With LAK, we obtain for tetragonal scheelite VBiO4 (I41/a, tetragonal) a formation energy from the elements of -2.16 eV per atom.
With DFT (PBEsol), we obtain for weissbergite (TlSbS2) a mean atomic volume of 25.8 Å³ per atom. Measurements on TlSbS2 (P-1) find a volume of 26.66 Å³/atom (diffraction).